DFT results

- Sb4Te2S (R-3m): rVV10 volume per atom 31.7 Å³ per atom
- CoMn₅ (Amm2): DFT (PBEsol) E_f -0.05 eV atom⁻¹
- BiPt (P6₃/mmc), lattice parameters set to PtSb values: DFT (r2SCAN) elastic stiffness coefficient c33 270.3 GPa, elastic stiffness coefficient c44 57.11 GPa, isotropic Poisson ratio (VRH) 0.409, polycrystalline longitudinal sound velocity 3.830 km s⁻¹, transverse wave speed cT in a polycrystalline solid 1.504 km s⁻¹, Debye temperature from elastic wave velocities 184.2 K; vs measured: unstrained BiPt (P63/mmc): Debye temperature 157.6 K (single crystal, calorimetric, T^3 term of the low-temperature heat capacity in 0.1 T)
- BiCu₂LaO₂S₂ (Cmm2): DFT (PBEsol) median photon energy of the optical transitions 4.631 eV
- CO2 (P42/mnm), at 2 GPa: rVV10 electron band mass 0.76 m_e
- Pt4CuAl3 (Pmmm), at 1.5 GPa: hybrid DFT (HSE06) calculated bandgap energy 0.00 eV
- Cu₄IrNb (F-43m): DFT (r2SCAN) E_f -0.16 eV atom⁻¹
- cubic BaO₃Zr (Pm-3m): DFT (r2SCAN) (remark: doubtful) hole effective mass (harmonic mean over directions) 1.270 m_e
- Ti8Cd (I4/mmm): DFT (PBEsol) volume per atom 16.9 Å³ per atom
- CaAgGa3 (I-4m2): PET-MAD-S 1.6 (machine-learned potential) Hill shear modulus 32.75 GPa, Young's modulus (Voigt–Reuss–Hill average) 83.82 GPa, elastic stiffness coefficient c11 101.3 GPa, elastic stiffness coefficient c12 35.15 GPa, elastic stiffness coefficient c13 45.24 GPa, elastic stiffness coefficient c33 121.1 GPa
- Ag₄CoCu₅ (P3m1): DFT (r2SCAN) N(E) within ~0.2 eV of EF 0.375 states/eV per atom, electron spin polarization in an energy window around EF -24.10 %, maximum spin magnetic moment on a single atom 2.022 μB
- CrCuTe₂ (R-3m), under 4 GPa pressure: SevenNet-0 (machine-learned potential) volume per atom 24.0 Å³ per atom
- Al₈As₃P₅ (Pm): hybrid DFT (HSE06) calculated minimum direct band gap 2.071 eV, energy per atom referenced to the Amm2-ordered phase with 38% unlike pairs -0.302 meV/atom
- Fr₃Lu₂S₆Y (C2/m), under 1 GPa pressure: DFT (r2SCAN) volume per atom 28.5 Å³ per atom
- CdO₄SnZn₂ (P2/m): MACE-MPA-0 (machine-learned potential) softest optical mode frequency at q = 0 (negative if unstable) -99.80 cm⁻¹
- AuCo₂Cu₂In (P3m1): MS-B86bl net magnetization 0.50 μ_B/atom